DFT results

trigonal ZrSiGe2 (space group P3m1); PET-OMAD-S (machine-learned potential); mean atomic volume: 24 Å^3/atom
monoclinic ordered KSn0.5Ge0.5Cl3 (space group Pm); DFT-r2SCAN; a: 5.713 Å; unit-cell parameter b: 6.977 Å; length of lattice vector c: 7.844 Å; ρ: 2.665 g cm⁻³; average nearest-neighbor distance: 2.583 Å; β (conventional cell): 106.0 degrees
rhombohedral Bi2FeAlO6 (space group R3), -1.5% [0001] uniaxial strain; DFT-PBEsol (remark: not the ground state); net magnetic moment μ: 0.5 μB/atom
trigonal Li2HfN2 (space group P-3m1); DFT-PBE (remark: doubtful); ε(0): 34
L12 TiCo3 (space group Pm-3m); DFT-PBEsol (remark: doubtful); net magnetic moment μ: 0.6 μB/atom
tetragonal In2AlAs3 (space group I-4m2), at the lattice parameters of In2AlP3; HSE06@PBE; theoretical energy band gap: 1.7 eV
orthorhombic Ni2InBi (space group Pmn21), +1.5% biaxial strain parallel to (010); PET-OMAD-S (machine-learned potential); strain energy: 2.285 meV atom⁻¹; avg. in-plane stress (+ = tension): 1.334 GPa
rhombohedral ordered Mg0.5Zn0.5O (space group R-3m), +2.25% biaxial (0001) strain at constant perpendicular cell length; DFT-PBEsol; directional harmonic mean hole mass ⟨1/m_h*⟩⁻¹: 1.221 m0
Nb2TiWO8 (space group Cm), at 9 GPa; DFT-r2SCAN (remark: doubtful: the cells may differ in a second way, such as a distortion that only some of them made, so their differences needn't come from the stated change); longest W bond length in the first coordination shell: 2.236 Å; ΔV/V_0: -7.003 %
tetragonal ordered Mg0.5Cd0.5PbO2 (space group P4mm); SCAN; theoretical lowest direct bandgap: 1.940 eV
tetragonal ZrTi3NbN5 (space group I4mm), +3% biaxial (001) strain at constant perpendicular cell length; DFT-PBE; mean density of states in a window of roughly ±0.2 eV centred on E_F: 0.482 states/eV per atom; strain energy: 36.21 meV atom⁻¹; avg. in-plane stress (+ = tension): 17.07 GPa
Cr2PbGeI2, two-dimensional (2D) nanosheet, +0.5% in-plane biaxial strain; PET-OMat-S (machine-learned potential); strain energy: 0.294 meV atom⁻¹; mean in-plane 2D stress (positive = tensile): 0.375 N/m
ZrSi2O6 (space group C222), +1% uniaxial strain along [100]; DFT-PBE (remark: doubtful); directional harmonic mean hole mass ⟨1/m_h*⟩⁻¹: 2.422 m0
C14 Laves phase TiFe2 (space group P63/mmc), +3.6% uniaxial strain along [0001]; DFT-PBE (remark: doubtful); mean transverse strain ε_trans: -0.856 %
Mo2Cr2CN3 (space group P3m1), +0.5% biaxial strain in the (10-10) plane; PET-OMat-S (machine-learned potential); strain energy: 1.173 meV atom⁻¹; avg. in-plane stress (+ = tension): 3.674 GPa
orthorhombic ordered Sn0.25Ge0.25Si0.5O2 (space group Pmmm); MACE-MPA-0 (machine-learned potential); E_form: -2.2 eV per atom
monoclinic KLaC2O6 (space group Cm), +3% biaxial strain parallel to (001); DFT-PBEsol; mean atomic volume: 14 Å^3/atom
orthorhombic ordered Al0.5Ga0.5As0.5P0.5 (space group Pmm2); PET-OMAD-S (machine-learned potential); mean atomic volume: 21 Å^3/atom
trigonal PbSi5C3Ge3 (space group P3m1); DFT-PBE; E_form: 0.5 eV per atom
rhombohedral AlAg (space group R-3m); DFT-r2SCAN (remark: doubtful); average electron speed at the Fermi level: 9.648 10⁵ m/s
rhombohedral Sc5Al2N7 (space group R-3m), +3% [11-20] uniaxial strain; PET-OMAD-S+D3(BJ) (machine-learned potential); strain energy: 10.67 meV atom⁻¹; uniaxial stress σ (positive in tension): 11.17 GPa
cubic aluminum phosphide; PET-MAD-S 1.6 (machine-learned potential); bulk modulus K: 80 GPa [experimental value: bulk modulus 95 GPa]
tetragonal NbNi9Al2 (space group P4/mmm); DFT-PBE (remark: doubtful); mean density of states in a window of roughly ±0.4 eV centred on E_F: 0.501 states/eV per atom
trigonal Al3AsSb2 (space group P3m1), -1% biaxial strain parallel to (10-10); DFT-PBE; m_e*: 0.11 m0
delafossite copper indium oxide, -1.6% biaxial strain parallel to (11-20); DFT-PBEsol; mean atomic volume: 13 Å^3/atom [experimental value: unstrained CuInO2 (R-3m): volume 13.60 Å³/atom (diffraction)]
germanium telluride (GeTe), two-dimensional (2D) nanosheet; DFT-PBEsol; EA: 3.5 eV
trigonal MgZn2O3 (space group P3m1), +1.5% biaxial strain parallel to (0001); rigid-ion Morse (force field); mean atomic volume: 12 Å^3/atom
orthorhombic MoCrO6 (space group Amm2), +3.6% biaxial (001) strain at constant perpendicular cell length; DFT-PBEsol (remark: doubtful); theoretical energy band gap: 1.3 eV
tetragonal AgTl (space group P4/mmm); DFT-PBE (remark: without LO-TO splitting); highest Γ-point phonon frequency: 95 cm-1
matlockite-type BaFCl (space group P4/nmm), under an applied pressure of 1.5 GPa; DFT-PBEsol; directional harmonic mean hole mass ⟨1/m_h*⟩⁻¹: 1.337 m0
trigonal Al3PAs2 (space group P3m1); MS2; m_e*: 0.33 m0
rhombohedral ordered Ti0.5Zr0.5O2 (space group R-3m); MACE-MPA-0+D3(BJ) (machine-learned potential); E_form: -3.2 eV per atom [experimental value: ZrTiO4 (alloy, Pbcn): formation enthalpy -2024 kJ/mol (298.15 K, oxide-melt solution calorimetry)]